Calculated properties

Q: What does GFN1-xTB (tight binding) give for TiZr₂S₂Se₄ (space group No. 12) (+2.25% biaxial strain in the (010) plane, other dimensions held) (remark: doubtful: it relaxed to a cell whose proportions differ from the given one's by over 8%; without LO-TO splitting)?
A: The highest-frequency Γ mode without LO–TO splitting is 282 cm⁻¹.

Task: estimate the r2SCAN+D3(BJ)-ATM+SOC result for YSc₃In₂N₆ (space group No. 156).
Answer: volume 12 A^3/atom

Task: estimate the LDA result for LaNbSi3 (space group P63/mmc).
Answer: volume 19 A^3/atom

Q: What does rVV10 give for ZrWSe₃Te (space group No. 156) (remark: without LO-TO splitting)?
A: The highest-frequency Γ mode without LO–TO splitting is 266 cm⁻¹.

Task: estimate the PBEsol result for Hf₃Sb (space group No. 223).
Answer: volume 21 A^3/atom

Task: estimate the PBEsol result for LaLi₄In (space group No. 65).
Answer: formation energy per atom -0.1 eV atom⁻¹

Q: What does SevenNet-0 (machine-learned potential) give for Zr2Co2NiPd (space group C2/m) (remark: without LO-TO splitting)?
A: The highest-frequency Γ mode without LO–TO splitting is 290 cm⁻¹.

Task: estimate the r²SCAN result for AgCuCdGeSe₃S (space group No. 1) (remark: doubtful: the gap is so narrow that the bands may be inverted).
Answer: directionally averaged hole effective mass (harmonic mean) 0.185 m0

Q: What does HSE12s give for Nb8AsP7 (space group Cmm2) (+1.6% biaxial strain in the (010) plane)?
A: The average DOS within approximately ±0.4 eV of the Fermi level is 0.149 states/eV per atom, the energy relative to the unstrained structure is 8.346 meV atom⁻¹ and the average in-plane stress (tensile positive) is 5.209 GPa.

Task: estimate the PET-OMAD-S (machine-learned potential) result for Zr₄GaSnC₂ (space group No. 187).
Answer: G_Hill 78.76 GPa, Young's modulus E in the Hill approximation 194.7 GPa, elastic constant C11 227.2 GPa, elastic constant C12 70.98 GPa, elastic constant C13 73.17 GPa and elastic constant C33 216.6 GPa

Task: estimate the HSE12+SOC result for Ni₂GeSi (space group No. 26).
Answer: average DOS within approximately ±0.2 eV of the Fermi level 0.192 states/eV per atom

Task: estimate the r²SCAN result for RuTiAl (space group No. 107).
Answer: computed E_g 0.0 eV

Q: What does OFR2 give for LiFeSn₂O₆ (space group No. 146) (remark: not the ground state)?
A: The maximum spin magnetic moment on a single atom is 4.009 μ_B.

Task: estimate the HSE06 result for hcp Zn (space group No. 194) (started as hcp).
Answer: computed E_g 0.0 eV
Experimentally, Zn (P63/mmc) has a band gap of 0 eV (a metal, no gap).

Task: estimate the r²SCAN result for Sr₂CdO₃ (space group No. 71) (on the lattice of Ca2CdO3).
Answer: ε_s 13

Q: What does r²SCAN give for ZnMoO4 (space group P21/c) (-1% biaxial strain in the (001) plane)?
A: The direction-averaged optical dielectric constant is 2.323 and the orientationally averaged refractive index in the long-wavelength limit is 1.524.

Task: estimate the r²SCAN result for NaBrF₂ (space group No. 194).
Answer: m_e* 0.84 m0

Task: estimate the PBEsol result for KTlBa2Br6 (space group R3).
Answer: computed E_g 4.2 eV

Task: estimate the MACE-MPA-0 (machine-learned potential) result for InAsO₃ (space group No. 160).
Answer: G_Hill 24.29 GPa, Young's modulus E in the Hill approximation 66.00 GPa, elastic constant C11 149.8 GPa, elastic constant C12 91.32 GPa, elastic constant C13 41.69 GPa and elastic constant C33 93.80 GPa

Task: estimate the LDA (VWN) result for Ta2Si (space group I4/mcm) (+2.4% uniaxial strain along [100], other dimensions held).
Answer: average DOS within approximately ±0.2 eV of the Fermi level 0.577 states/eV per atom

Q: What does r2SCAN+rVV10 give for ScIn₃GaN₅ (space group No. 160)?
A: The m_e* is 0.13 m0.

Q: What does r²SCAN give for wurtzite AlN (-1.5% biaxial strain in the (11-20) plane)?
A: The lattice parameter a is 3.080 angstrom, the unit-cell edge length c is 4.904 angstrom, the mass density is 3.338 g cm⁻³, the avg. NN distance r_NN is 1.872 angstrom, the minimum distance from Al to its nearest neighbors is 1.872 angstrom and the distance from aluminum to the furthest atom in its first coordination sphere is 1.884 angstrom.
In the lab, unstrained AlN (hexagonal, P63mc) shows a density of 3.25 g/cm³ (293 K). In the lab, unstrained AlN (wurtzite, P63mc) shows a = 3.11, c = 4.98 Å (298 K, ultrafine powder, X-ray diffraction).

Q: What does r²SCAN give for AgAlTe2 (space group I-42d) (+0.8% biaxial strain in the (110) plane)?
A: The lowest ω_opt(Γ) (< 0 if imaginary) is 32.57 cm⁻¹, the direction-averaged optical dielectric constant is 7.586 and the orientationally averaged refractive index in the long-wavelength limit is 2.754.

Task: estimate the LDA result for PbCd₂STe₂ (space group No. 156).
Answer: computed E_g 0.5 eV